DFT results

Compound; Space group; System; Method; Remark; Result; observed
Al4AsSb3; R3m; -; DFT-PBEsol; -; "density 4.108 g/cm³; mean distance to the nearest neighbour 2.589 Å; lattice constant a 4.277 Å; lattice constant c 41.95 Å; mean distance from the Al site to its 4 nearest neighbours 2.621 Å"; -
TiHfPbSrO6; Pmm2, orthorhombic; under uniaxial strain of -1.2% in the [100] direction; DFT-PBEsol; -; "longest distance from Sr to its first shell of neighbours 3.115 Å; mean transverse strain 0.376 %"; -
A-La2O3; -; -2% biaxial strain parallel to (0001); PET-MAD-S 1.6 (machine-learned potential); -; volume 16.0 Å³/atom; unstrained La2O3 (Ia-3): volume = 18.62 Å³/atom (diffraction)
Al10WNb; R-3, rhombohedral; uniaxial ε_[0001] = +2%, ε⊥ = 0; DFT (r2SCAN); -; "density of states within about 0.4 eV of the Fermi level 0.214 states/eV per atom; energy relative to the unstrained cell 5.523 meV/atom; uniaxial stress, positive in tension 5.545 GPa"; -
VAlO3; R3c; spins ferromagnetic; HSEsol; -; largest spin moment on one atom 1.557 μB; -
Ag2CuSn; P3m1; -; PET-OMat-S (machine-learned potential); -; volume 18.6 Å³/atom; -
Ba3SrO4; Pm-3m; -; DFT-PBE; -; calculated smallest direct gap 2.212 eV; -
Pt2Si; Pnnm, orthorhombic; -; AM05; doubtful: it includes the strain energy of another functional's geometry; formation energy -0.50 eV/atom; Pt2Si (I4/mmm): formation enthalpy = -190 kJ/mol, or -0.64 eV/atom (298.15 K, calorimetry)
WMo3S4Se4; -; free-standing 2D crystal; DFT (LDA); -; formation energy -0.84 eV/atom; -
Sn3Si5C4; P3m1; -; PET-OMat-S (machine-learned potential); -; lowest optical phonon at the zone centre (negative if imaginary) 14.47 cm⁻¹; -
InS; I4/mcm, tetragonal; -; WC; doubtful: it includes the strain energy of another functional's geometry; formation energy -0.44 eV/atom; InS (Pnnm): formation enthalpy = -138.1 kJ/mol, or -0.7157 eV/atom (298.15 K)
Al2InP3; I-4m2, tetragonal; -; DFT (LDA); -; "density 3.355 g/cm³; mean distance to the nearest neighbour 2.388 Å; lattice constant a 3.940 Å; lattice constant c 16.68 Å; mean distance from the P site to its 4 nearest neighbours 2.413 Å"; -
cubic AlN; F-43m, cubic; -; DFT-PBE; -; mean electronic relative permittivity 4.659; electronic permittivity = 4.2 (zinc blende)
Ti4S5Se3; P3m1; -; GFN1-xTB (tight binding); doubtful: it relaxed to a cell whose proportions differ from the given one's by over 8%; lowest optical phonon at the zone centre (negative if imaginary) -38.76 cm⁻¹; -
Nb; Im-3m; -; DFT-PBEsol; -; "density of states within about 0.2 eV of the Fermi level 1.467 states/eV per atom; mean Fermi velocity 5.752 10⁵ m/s; shear modulus (Hill average) 33.29 GPa; Young's modulus (Hill average) 94.16 GPa; elastic constant C11 270.2 GPa; elastic constant C12 140.0 GPa"; shear modulus = 37.5 GPa (bcc, polycrystal, 298 K, commercial purity), Young's modulus = 104 GPa (bcc), C11 = 245.5 GPa (single crystal, 298 K), C12 = 134 GPa (single crystal, 300 K)
Mo3WS3Te5; Pm, monoclinic; at 1 GPa; rev-vdW-DF2; -; calculated smallest direct gap 0.941 eV; -
CoDySi; Pnma, orthorhombic; -; DFT-PBE; -; "lattice constant a 6.917 Å; lattice constant b 4.191 Å; lattice constant c 6.842 Å"; a = 6.866, b = 4.158, c = 7.086 Å (single crystal, single-crystal X-ray diffraction, on the paper's own axes)
BiSb; Fm-3m; -; PET-MAD-S 1.6 (machine-learned potential); -; volume 31.9 Å³/atom; -
In2PAs; P-4m2, tetragonal; -; PW91; -; volume 27.8 Å³/atom; -
Ru4HfCaGe4; C2/m, monoclinic; +3.6% shear, axes [001] and [010]; DFT-PBEsol; -; density of states within about 0.2 eV of the Fermi level 0.545 states/eV per atom; -
Pb8CdAu; C222, orthorhombic; -; DFT-PBEsol; -; volume 28.7 Å³/atom; -
ZnMgSe2; R3m, rhombohedral; -; DFT-PBEsol; -; volume 24.2 Å³/atom; -
HgZnSeTe; Pmm2, orthorhombic; +3% biaxial strain parallel to (001); DFT-PBE; -; calculated band gap 0.00 eV; -
ThVB4; Cmmm; -; BLYP; doubtful: it includes the strain energy of another functional's geometry; formation energy -0.57 eV/atom; -
PdFeOSe; Pm, monoclinic; -; PET-OMat-S (machine-learned potential); doubtful; highest zone-centre vibration of the computed cell 462.5 cm⁻¹; -
ScB3P4; R3m, rhombohedral; at 3 GPa; BLYP; -; density of states within about 0.2 eV of the Fermi level 0.508 states/eV per atom; -
Fe4N; Pm-3m, cubic; -; LDA (VWN); -; "density of states within about 0.2 eV of the Fermi level 1.108 states/eV per atom; spin polarisation near the Fermi level -20.31 %; largest spin moment on one atom 2.818 μB"; ordered moment = 2 μB (for Fe, face-centre site next to N, approximate)
WTaTi2N4; P3m1, trigonal; -1.5% biaxial strain parallel to (0001); MACE-MPA-0 (machine-learned potential); -; volume 9.8 Å³/atom; -
HgMgS2; R3m, rhombohedral; -1.5% biaxial strain parallel to (0001); PET-MAD-S 1.6 (machine-learned potential); without LO-TO splitting; highest zone-center phonon 339 cm-1; -
PbGeTi2O6; P4/mmm, tetragonal; -; DFT-PBEsol; without LO-TO splitting; highest zone-center phonon 765 cm-1; -
Al2YN3; Cmc21, orthorhombic; -; DFT (LDA); -; calculated band gap 2.13 eV; -
BiCuSeO; P4/nmm; -1% biaxial strain in the (110) plane; DFT (LDA); doubtful: the gap is so narrow that the bands may be inverted; electron effective mass 0.14 m_e; -